Simulation summary

Compound & Symmetry & Theory & Calculated energy band gap [eV] & measured \\
\hline
HgCs2O2 & #139 & HSE & 3.4 & - \\
LiF & #62 & HSE & 9.9 & LiF (Fm-3m): band gap = 14.2 eV \\